First-principles data

compound, space group, system, method, result, experimental value
potassium manganese oxide (KMnO2), "C2/m, #12", -, r²SCAN+U+rVV10, crystallographic density D_x 3.99 g/cm^3, -
Mn-Fe-Co compound MnFe3Co, "P4/mmm, #123", -, r2SCAN meta-GGA, crystallographic density D_x 7.99 g/cm^3; energy of cohesion 4.44 eV atom⁻¹; DOS at the Fermi level 0.47 per eV per atom, -
AcNb4O6, P4/mmm, -, r2SCAN meta-GGA, crystallographic density D_x 8.11 g/cm^3; energy of cohesion 6.89 eV atom⁻¹; DOS at the Fermi level 0.34 per eV per atom, -
nickel iodide (NiI2), "P-3m1, #164", -, r²SCAN+rVV10, net magnetization 0.00 μB per atom, -
barium germanide (BaGe2), "Cmmm, #65", -, r2SCAN meta-GGA, atomic volume 28.5 Å³ per atom, BaGe2 (I41/amd): volume = 27.93 Å³/atom (diffraction)
BaSr2HfB2O8, "P-3m1, #164", -, HSE06 hybrid DFT, net magnetization 0.00 μB per atom, -
La-Ir compound LaIr2, "Fd-3m, #227", -, GGA-PBE, crystallographic density D_x 15.00 g/cm^3; formation energy with respect to competing phases -115 meV per atom; energy of cohesion 7.01 eV atom⁻¹; DOS at the Fermi level 0.37 per eV per atom, -
potassium platinum thallium hydride (KPtTlH6), "F-43m, #216", start: HSE06, GW (G0W0@HSE06), theoretical band gap 4.54 eV, -
rubidium manganese fluoride (Rb7Mn2F11), "I4/mmm, #139", -, r2SCAN meta-GGA, net magnetization 0.00 μB per atom, -
Gd-Mn-Au compound Gd2MnAu2, "Immm, #71", -, r2SCAN meta-GGA, atomic volume 23.1 Å³ per atom, -
zirconium cobalt silicide (Zr2CoSi2), "C2/m, #12", -, r2SCAN meta-GGA, atomic volume 16.0 Å³ per atom, -
Fe4CoRhIr2, R-3m, -, r2SCAN meta-GGA, enthalpy of formation -0.19 eV atom⁻¹, -